Simulation summary

rock-salt hafnium(IV) carbide was studied in DFT-PBEsol, where its ν_H equals 0.198, its speed of sound (longitudinal, polycrystalline) equals 6.292 km/s, its transverse sound velocity v_t of the polycrystalline aggregate equals 3.862 km/s and its Debye temperature Θ_D from the average sound velocity equals 551.1 K. In the lab, it shows a Poisson's ratio of 0.18 (298 K) and a Debye temperature of 461 K (NaCl type, 298 K, diffraction, X-ray Debye-Waller factors).
diamond-cubic Ge (Fd-3m) was studied in DFT-PBEsol (remark: without LO-TO splitting), where its ω_max(Γ) equals 286 1/cm. When it is measured, the highest zone-centre phonon is 300.7 cm⁻¹ (diamond, single crystal, 298 K, Raman scattering).
Within EAM (force field), B2 CoAl (Pm-3m) (-1.6% biaxial strain in the (001) plane) is found to have a cell volume per atom of 14 A^3/atom.
Within DFT (r2SCAN), InBNAs (R3m, no. 160) (remark: doubtful) is found to have an electronic density of states near the Fermi level (within about 0.2 eV) of 0.180 states/eV per atom.
Within DFT-PBEsol, rock-salt barium monotelluride (+1.5% [110] uniaxial strain, lateral dimensions fixed) is found to have an average nearest-neighbour interatomic distance of 3.474 Å, a minimum distance from Ba to its nearest neighbors of 3.474 Å and a maximum first-shell Ba–neighbour separation r_max of 3.501 Å.
Within PET-OMAD-S (machine-learned potential), calcium difluoride (Fm-3m, no. 225) (4 GPa) is found to have a cell volume per atom of 13 A^3/atom. Measurements on CaF2 (Fm-3m) at ambient pressure find a volume of 13.50 Å³/atom (100 K, diffraction).
cadmium(II) telluride was studied in DFT (r2SCAN), where its hole eff. mass (directional harmonic avg.) equals 0.205 m_0. When it is measured, the hole mass is 0.75 m_e (zincblende).
Within DFT-PBE, wurtzite SiGe (P63mc) (-2.4% biaxial strain in the (0001) plane, other dimensions held) is found to have a hole eff. mass (directional harmonic avg.) of 0.194 m_0.
HfNbCN (P3m1, no. 156) was studied in DFT-PBEsol, where its Debye temperature Θ_D from the average sound velocity equals 573.6 K.
Within DFT (LDA), PtSnO2 (R-3m, no. 166) (remark: doubtful: it includes the strain energy of another functional's geometry) is found to have a formation energy per atom of -0.9 eV atom⁻¹.
Within DFT-PBE, tantalum(IV) carbide (P-62m, no. 189) is found to have an electronic density of states near the Fermi level (within about 0.2 eV) of 0.643 states/eV per atom.
RuNiAl2 (P4/mmm, no. 123) was studied in DFT-PBEsol, where its Debye temperature Θ_D from the average sound velocity equals 558.5 K.
Within DFT-PBEsol, D022-TiGa3 (I4/mmm, no. 139) (under biaxial strain of +1% in the (001) plane) is found to have a cell volume per atom of 15 A^3/atom. In the lab, unstrained TiGa3 (I4/mmm) shows a volume of 15.67 Å³/atom (diffraction).
Within PET-OMat-S (machine-learned potential), HfZrN2 (R3m, no. 160) is found to have a cell volume per atom of 15 A^3/atom.
CaZn5 (P6/mmm, no. 191) (in the YZn5 lattice) was studied in DFT (r2SCAN), where its electronic density of states near the Fermi level (within about 0.2 eV) equals 0.311 states/eV per atom.
Within DFT-PBEsol, ScGa2AlN4 (Cmmm, no. 65) is found to have a mass density of 5.781 g/cm3, an average nearest-neighbour interatomic distance of 2.080 Å, a lattice parameter a of 6.016 Å, a cell parameter along the b axis of 8.462 Å, a c-axis lattice parameter of 3.018 Å and a mean Ga-site bond distance (CN = 6) of 2.127 Å.
rock-salt caesium hydride (Fm-3m, no. 225) was studied in DFT-PBEsol, where its cell volume per atom equals 31 A^3/atom. In the lab, it shows a volume of 32.40 Å³/atom (diffraction).
Within DFT (LDA), L21 ZrNi2Al is found to have a cell volume per atom of 13 A^3/atom.
Within PET-MAD-S 1.6+D3(BJ) (machine-learned potential), rock-salt strontium monoxide (Fm-3m, no. 225) (under biaxial strain of -1% in the (111) plane) is found to have an energy relative to the unstrained structure of 2.130 meV/atom and an average in-plane stress (σ_xx + σ_yy)/2 (tensile > 0) of -1.964 GPa.
Nb2TaC3 (P-3m1) was studied in DFT-PBEsol, where its cell volume per atom equals 11 A^3/atom.
Within DFT-PBE, RhPtCuAl3 (P4mm, no. 99) is found to have a cell volume per atom of 14 A^3/atom.
Within DFT-PBEsol, beta-potassium bismuth disulfide is found to have a cell volume per atom of 27 A^3/atom. Experiment gives KBiS2 (R-3m) a volume of 27.18 Å³/atom (293 K, diffraction).
NbSiC2 (P3m1, no. 156) was studied in DFT-PBEsol, where its mass density equals 4.950 g/cm3, its average nearest-neighbour interatomic distance equals 1.952 Å, its lattice parameter a equals 3.195 Å, its c-axis lattice parameter equals 5.503 Å and its mean Nb-site bond distance (CN = 4) equals 2.076 Å.
Within optB88-vdW, D022 TaGa3 is found to have a cell volume per atom of 16 A^3/atom. When it is measured, the volume is 16.05 Å³/atom (diffraction).
Within DFT (r2SCAN), Pt2In3 (P-3m1, no. 164) is found to have a cell volume per atom of 20 A^3/atom.
Within PET-OMat-S+D3(BJ) (machine-learned potential), calcium magnesium nitride (P-3m1, no. 164) (under biaxial strain of -0.8% in the (0001) plane) is found to have a cell volume per atom of 13 A^3/atom.
rock-salt RbBr (Fm-3m) (at 1.5 GPa) was studied in DFT-PBEsol, where its bulk modulus B_0 equals 21 GPa. Experiment gives RbBr (Fm-3m) at ambient pressure a bulk modulus of 13 GPa (polycrystal, 298 K).
Within DFT-PBEsol, Li8SeS3 (Pm-3m, no. 221) is found to have a formation energy per atom of -1.3 eV atom⁻¹.
Within MS2, hexagonal trilithium phosphide (P6_3/mmc, no. 194) (under biaxial strain of -1% in the (0001) plane) is found to have a calculated bandgap of 1.0 eV.
RbKTe (F-43m, no. 216) was studied in rSCAN, where its effective mass of electrons equals 0.31 m_0.
delafossite silver indium oxide (R-3m, no. 166) (under biaxial strain of +0.5% in the (0001) plane) was studied in PET-MAD-S 1.6+D3(BJ) (machine-learned potential), where its energy relative to the unstrained structure equals 0.452 meV/atom and its average in-plane stress (σ_xx + σ_yy)/2 (tensile > 0) equals 0.985 GPa.
Within DFT (r2SCAN), YGaN2 (P-4m2, no. 115) is found to have a calculated bandgap of 0.8 eV.